{"formula": "an interstitial O2 molecule in amorphous Ga-Zn oxide (Ga:Zn = 1:5)", "case": "at a site beside a void where it rests at charge 0 as a triplet O2 molecule, with O bonded to Zn at 2.49 Å, and O bonded to no metal, Fermi level at the conduction band minimum, against O2 gas", "xc": "DD-PBE0", "remark": "a learned potential made the glass; not checked against measurements, and a related check on crystals missed; without dispersion; one site in one model", "E^f (q = 0) [eV]": 0.48, "E^f (q = -1) [eV]": -0.54, "E^f (q = -2) [eV]": -1.47}
{"formula": "Ti(OiPr)4 adsorbed on hydroxylated α-Al2O3(0001), with 15.3 bridging OH per nm²", "case": "molecular adsorption, coverage 0.73 nm⁻²", "xc": "r2SCAN+rVV10", "net QTAIM charge of the adsorbate [e]": 0.02, "vacuum energy level shift on adsorption [eV]": -0.35}
{"formula": "one Cd atom on free-standing monolayer 1H-TaS2 with two S vacancies, one in each face and as close as they can be", "case": "where it lands", "xc": "rev-vdW-DF2", "QTAIM charge of Cd [e]": 0.32, "site-projected moment of Cd (Hirshfeld scheme) [Bohr magnetons]": 0.00, "total spin magnetic moment [Bohr magnetons]": 0, "shortest Cd–Ta interatomic distance [Å]": 2.99}
{"formula": "amorphous InGaZnO_x (In/Ga/Zn molar ratio 2/3/1)", "case": "Zn atom (with a share of the trapped electrons; neighbours O at 2.01, 2.03 and 2.05 Å; nearest metal In at 2.70 Å; 3.5 Å from the defect) at interstitial H (charge -1; as a hydroxyl; nearest metals Ga at 2.3 Å, Ga at 2.4 Å, Ga at 2.5 Å, In at 2.5 Å and In at 2.8 Å)", "xc": "r2SCAN", "remark": "a learned potential made the glass; it may ionize in a larger cell; metals trap two of the electrons, and in HSE06 such forms are almost never as stable as charge +1", "sphere-projected s population difference for the same atom (defective minus defect-free)": 0.07}
{"formula": "bare CoSi2(111), ending in a Si-Co-Si trilayer", "case": "F atom (in F3Si; bonded to Si; one of 3 alike) of reacted SiF4 (split into F3Si (on Co) and F (on Si)), coverage 0.91 per nm²", "xc": "PBEsol ΔSCF on r2SCAN+rVV10 geometries", "remark": "not checked against measurements; other products may be lower", "F 1s XPS chemical shift referenced to F bonded to Si in the free SiF4 molecule after addition of the adsorbate-free surface's work function [eV]": -4.21}
{"formula": "Au3Ca5", "sg": "#140", "xc": "r2SCAN", "unit-cell parameter a [Å]": 7.806, "lattice parameter c [Å]": 14.567, "expt.": "a = 7.867, c = 14.39 Å (diffraction)"}
{"formula": "Al-on-Ru antisite defect 1.3 Å under the Al-terminated (100) face of RuAl", "xc": "rev-vdW-DF2", "remark": "this method missed its lab check on pure metals", "formation energy of substitutional Al on the Ru site (referenced to the elemental solids) [eV]": 1.02, "energy of the impurity at this site relative to the same kind of site 4.3 Å deep (negative means more stable here) [eV]": 0.85}
{"formula": "SiO2/Si(001) interface (model 2)", "case": "Si dangling bond (backed by three Si, a model of the Pb1 centre) near the interface, 1.1 Å into the Si from interface 2, total charge 0, reaction: Si• + H2 → Si-H + H", "xc": "HSE06", "remark": "one path at one site in one model; the released atom ends up bonded, not free; this method missed its lab check", "forward barrier height [eV]": 1.02, "activation energy of the reverse reaction [eV]": 0.65, "reaction energy (negative = exothermic) [eV]": 0.37}
{"formula": "the (32-51) twin boundary in WC-type MoP", "xc": "RPBE", "remark": "not checked against measurements", "work of separation [J/m2]": 2.65}
{"formula": "amorphous InGaZnO4 of low density (5.24 g/cm³)", "case": "In atom (neighbours O at 2.10, 2.21, 2.27, 2.27, 2.27 and 2.43 Å; H at 2.31 Å; nearest metal Zn at 3.01 Å; 2.31 Å from the defect) at an O vacancy holding one H (charge 0; as H on metal; the missing O was bonded to 2 In and 1 Zn; nearest metals In at 1.8 Å, In at 1.9 Å, Zn at 2.2 Å, Zn at 2.5 Å and In at 3.5 Å)", "xc": "LAK on r2SCAN geometries", "remark": "a learned potential made the glass; this form is never the stable one in HSE06", "s-channel spin population in the atom's projector augmented-wave sphere [electrons]": 0.006, "np↑ − np↓ within the atomic PAW sphere [electrons]": 0.003, "local d spin magnetization in the PAW sphere [electrons]": 0.001}
{"formula": "ZrHfO4", "sg": "#7", "case": "Co substitutional on Hf, total magnetic moment 4 μB for q = -1 and 3 μB for q = -2", "xc": "HSE06 + one-dimensional multiphonon theory", "remark": "a real capture probably passes through an excited state; the host also self-traps holes; other routes probably dominate; depends on where the coupling is taken; such values missed their lab check badly, and real capture can be far faster", "direct NMP hole capture cross section, 300 K, charge state -2 [cm²]": 7.4e-16, "direct NMP hole capture cross section, 150 K, charge state -2 [cm²]": 5.6e-16, "direct NMP hole capture cross section, 450 K, charge state -2 [cm²]": 1.4e-15, "Cp (300 K, direct multiphonon capture, defect charge q = -2 before capture) [cm³/s]": 5.5e-09, "Ea(σp) near 300 K, q = -2 before capture [eV]": 0.03}
{"formula": "monoclinic HfO2", "case": "Ir in an interstitial position, overall spin moment 1 μB when the defect charge is 0, 0 μB when it is -1, metastable arrangement when it is -1", "xc": "HISS", "remark": "one charge is never the lowest (negative U); the host also self-traps holes; such values missed their lab check", "emission FWHM at 0 K for hole capture in charge state -1 [eV]": 0.51}
{"formula": "Ru2BaP2", "sg": "#139", "case": "DFT-r2SCAN optimised crystal structure", "xc": "r2SCAN", "product of bulk resistivity and electron mean free path for current along a, with constant mean free path [×10⁻¹⁶ Ω m²]": 20.2, "resistivity–mean free path product for transport along c, constant-λ approximation [×10⁻¹⁶ Ω m²]": 35.0, "ρ·λ (constant-MFP model, with ρ taken as 3/Tr σ) [×10⁻¹⁶ Ω m²]": 23.5}
{"formula": "monoclinic As2Se3", "case": "O substitutional on Se, 4e position, CN = 2 (As), average neighbour distance 2.41 Å", "xc": "r2SCAN+rVV10 with HSE06 band edges", "remark": "a lower state may be missing; a charge may not be stable; the carriers may be the host's own; a further charge may be stable", "lower limit of the stable charge states [e]": -2}
{"formula": "surface reaction CCCCC_ads → CCC_ads + C2_ads over Ru(10-15)", "xc": "harmonic transition-state theory on r2SCAN+rVV10//rev-vdW-DF2", "remark": "the same calculation in rev-vdW-DF2 missed its lab check on barriers", "log10 of the forward rate constant in s⁻¹ at 200 °C": 5.8, "log10 of the forward rate constant in s⁻¹ at 300 °C": 7.2, "log10 of the forward rate constant in s⁻¹ at 400 °C": 8.1, "log10 of the reverse rate constant in s⁻¹ at 300 °C, per site at unit coverages": -1.7}
{"formula": "amorphous InGaZnO_x (In/Ga/Zn molar ratio 3/1/2)", "case": "O atom (neighbours Zn at 1.84 Å (which has 4 O), In at 2.10 Å (5 O), In at 2.13 Å (5 O); 3.04 Å from the defect) at an O vacancy holding one H (charge +1; as H on metal; the missing O was bonded to 2 In and 2 Zn; nearest metals Zn at 1.9 Å, In at 2.1 Å, In at 2.9 Å, Zn at 3.1 Å and Ga at 3.1 Å)", "xc": "r2SCAN ΔSCF", "remark": "not checked against measurements; a learned potential made the glass; without the cell's charged background, about 0.2 eV higher per unit of positive charge", "O 1s core-level shift (CLS) from the mean O binding energy in the pristine film [eV]": -0.61}
{"formula": "adsorbed CH3C(CH)CH2 on Cu(111)", "xc": "optB88-vdW//rev-vdW-DF2", "remark": "the same calculation in rev-vdW-DF2 missed its lab check", "E_f (vs. CH4(g), H2(g)) [eV]": 4.26}
{"formula": "gaseous PtF6", "xc": "ωB97M-V//PBE0-D3(BJ)", "remark": "spin-orbit coupling is treated only roughly", "triplet → BS singlet spin-state energy ΔE [kJ mol⁻¹]": 18.3}
{"formula": "Si0.5Ge0.5(100)-(2×1), with one H on each dimer atom", "case": "etch step (*Ge)2(*SiH)GeF + HF(g) → (*Ge)2GeF2 + *SiH2 (HF breaking the Ge-Si dimer bond), 1.22 nm² cell", "xc": "RPBE//r2SCAN+rVV10", "remark": "r2SCAN+rVV10 missed its lab check on barriers; one random arrangement of the alloy", "barrier height measured from the adsorbed state [eV]": 1.50, "energy of the transition state relative to the isolated reactants [eV]": 1.33, "Ea,rev [eV]": 1.61}
{"formula": "gas-phase ion-pair formation e⁻ + AlMe(nBu) → Al(nBu)⁺ + CH3⁻ + e⁻", "xc": "r2SCAN-D4//ωB97X-D3(BJ)", "remark": "not checked against measurements", "thermochemical onset at 0 K [eV]": 9.11}
{"formula": "near-interface N dangling bond back-bonded to two Si for Si3N4 on Si(001)", "case": "3.0 Å into the amorphous Si3N4 from interface 1, total charge 0, reaction: N• + H2 → N-H + H", "xc": "HISS", "remark": "one path at one site in one model; the released atom ends up bonded, not free; an end point may not be fully relaxed; not checked against measurements", "reaction energy ΔEr with non-interacting reactants and non-interacting products [eV]": -0.27}
{"formula": "tetragonal (P42/nmc) ZrO2 with La on 12.5% of the cation sites and compensating vacancies on 3.12% of the O sites, with the dopants filling adjacent cation planes in turn, normal to the polar phase's a axis", "case": "Zr28La4O62 supercell, cell shape and volume relaxed to zero stress", "xc": "r2SCAN+rVV10", "remark": "the tetragonal cell is distorted, and is tetragonal only on average", "effective coordination of La atoms": 7.3, "mean bond length of lanthanum atoms [Å]": 2.439, "effective coordination of Zr atoms": 6.5, "mean bond length of zirconium atoms [Å]": 2.146, "effective coordination of O atoms": 3.3, "mean bond length of oxygen atoms [Å]": 2.162}
{"formula": "dissociative attachment of a free electron to SiFBrI (gas phase, products SiFI⁻ and Br)", "xc": "B2GP-PLYP-D3(BJ)//ωB97X-D3(BJ)", "remark": "not checked against measurements", "thermochemical onset at 0 K [eV]": 1.04}
{"formula": "the gas-phase ligand exchange CrO2Cl2 + Zn(C2H5)2 → CrO2(C2H5)Cl + Zn(C2H5)Cl", "xc": "PW6B95-D3(BJ)//ωB97X-D3(BJ)", "remark": "not checked against measurements", "enthalpic barrier at 298 K from infinitely separated reactants along the singlet reaction path [kJ mol⁻¹]": 10.2}